Simulation summary

Experiment gives undoped Gd2Cl3 (C2/m) a band gap of 0.85 eV (from slope of log resistivity vs 1/T, resistivity versus temperature). At the DFT-HSE06 level, a neutral gadolinium-site vacancy (5-fold site) in gadolinium sesquichloride [No. 12] (30 atoms per supercell) shows a computed widest gap in the density of states around E$_F$ of 0.508 eV, a computed HOMO-LUMO energy gap ΔE$_{HL}$ of 0.508 eV, a net magnetic moment of the simulation cell (spin only) of 80 μB and a maximum local spin moment of 7.163 μB.

According to GW (G0W0@r2SCAN), a neutral tellurium-site vacancy (site 6 of 6) in ordered Hg$_{0.5}$Zn$_{0.5}$Te [No. 1] (24 atoms per supercell) has a computed widest gap in the density of states around E$_F$ of 1.613 eV and a computed HOMO-LUMO energy gap ΔE$_{HL}$ of 1.613 eV.

When undoped CoPS (pyrite-type derivative, tetragonal) is measured, the band gap is 0.4 eV (298 K). According to DFT-HSE06, As substituting for S in CoPS [P213] (1 in 8) has a computed widest gap in the density of states around E$_F$ of 1.677 eV and a computed HOMO-LUMO energy gap ΔE$_{HL}$ of 0.000 eV.

According to DFT-r2SCAN, Ga$_5$AlP$_2$As$_4$ [No. 156] has a computed widest gap in the density of states around E$_F$ of 1.137 eV and a computed HOMO-LUMO energy gap ΔE$_{HL}$ of 1.137 eV.

At the revM11 level, Cu3K2RbAs2 [R-3m, rhombohedral] shows a computed widest gap in the density of states around E$_F$ of 6.496 eV and a computed HOMO-LUMO energy gap ΔE$_{HL}$ of 6.496 eV.

When undoped YTiO3 (Pnma) is measured, the band gap is 0.6 eV (single crystal, 4 K, absorption onset). According to HSE12s, S substituting for O (4-fold site) in perovskite YTiO3 [Pnma] (1 in 24) (remark: doubtful) has a computed widest gap in the density of states around E$_F$ of 2.817 eV.

According to DFT-HSE06, ordered Sn$_{0.25}$Si$_{0.25}$Ge$_{0.5}$ [No. 115] has a computed widest gap in the density of states around E$_F$ of 0.581 eV and a computed HOMO-LUMO energy gap ΔE$_{HL}$ of 0.581 eV.

According to r2SCANh, Zr$_2$Pt$_3$S$_5$Se$_5$ [No. 156] has a computed widest gap in the density of states around E$_F$ of 0.745 eV and a computed HOMO-LUMO energy gap ΔE$_{HL}$ of 0.745 eV.

At the BLYP+D3(BJ) level, Ga2Al2P3Sb [Amm2] shows a computed widest gap in the density of states around E$_F$ of 0.241 eV and a computed HOMO-LUMO energy gap ΔE$_{HL}$ of 0.241 eV.

At the DFT-HSE06 level, Ga8Se5S3 [P3m1] shows a computed widest gap in the density of states around E$_F$ of 2.045 eV and a computed HOMO-LUMO energy gap ΔE$_{HL}$ of 2.045 eV.

At the vdW-DF-cx level, a neutral chromium-on-cobalt antisite defect in Mg$_2$CrCo$_3$S$_8$ [No. 166] (28 atoms per supercell) (remark: not the ground state) shows a computed widest gap in the density of states around E$_F$ of 0.378 eV and a computed HOMO-LUMO energy gap ΔE$_{HL}$ of 0.378 eV.

At the DFT-HSE06 level, a neutral oxygen-site vacancy (site 2 of 6) in Ta$_2$NbVO$_{10}$ [No. 38] (28 atoms per supercell) shows a computed widest gap in the density of states around E$_F$ of 2.773 eV, a computed HOMO-LUMO energy gap ΔE$_{HL}$ of 2.773 eV, a net magnetic moment of the simulation cell (spin only) of 2 μB and a maximum local spin moment of 0.786 μB.